First-principles data

According to PET-MAD-S 1.6 (machine-learned potential), CdLa2Se4 (I-42d) has a volume of 26.6 Å³ per atom. At the PBE level, KO3Br (R3m) (-3% biaxial strain in the (0001) plane) shows a volume of 18.1 Å³ per atom. As measured, unstrained KO3Br (R3m) has a volume of 16.95 Å³/atom (diffraction). According to r²SCAN+rVV10, ordered ReS0.5Se1.5 (P3m1) has a density of states N(E) averaged over approximately E_F ± 0.2 eV of 0.703 states/eV per atom. At the PBEsol level, Pd5Ca (P6/mmm) (-1.6% biaxial strain in the (0001) plane) shows a (0001) out-of-plane strain of 1.167 %. At the PBE level, HInO2 (Pa-3) (started as Pa-3) (remark: doubtful: it includes the strain energy of another functional's geometry) shows an E − E(Pmn21) of 39.78 meV/atom. At the LDA level, HgAg2 (P6/mmm) shows a calculated E_g of 0.00 eV. At the r2SCAN level, IrCu3Al8 (C222) (+1.5% biaxial strain in the (010) plane) shows a volume of 15.0 Å³ per atom. At the PBEsol level, TaBiBa2O6 (Pmm2) shows a calculated minimum vertical band gap of 2.268 eV. When TaBiBa2O6 (R-3) is measured, the band gap is 3.2 eV (film, 40 nm, optical absorption). At the r2SCAN level, Zr3CN2 (C2/m) shows a volume of 12.4 Å³ per atom. According to LDA, PtNbS2Se2 (P2/m) has a formation energy from the elements of -0.59 eV/atom. According to r²SCAN+rVV10, PbNbCSn (R3m) has a formation energy from the elements of 0.29 eV/atom. According to PBEsol, Sr2FeOsO6 (P4/mmm) has a net spin moment of 0.52 μB/atom.